DFT (PBEsol) gives Li$_8$PtO$_6$ in R$\bar{3}$ (pressurized to 2.5 GPa) a volume of 8 Å³ per atom.
DFT (PBEsol) gives SiC in Pmm2 (+3% (100) biaxial strain) a volume of 11 Å³ per atom. Experiment gives unstrained SiC (R3m) a volume of 10.34 Å³/atom (diffraction).
DFT-LDA gives SeBr in Aea2 (at 8 GPa) a volume of 21 Å³ per atom. Measurements on SeBr (Aea2) at ambient pressure find a volume of 31.48 Å³/atom (diffraction).
MACE-MPA-0 (machine-learned potential) predicts that SnGe5 in P3m1 has a volume of 25 Å³ per atom.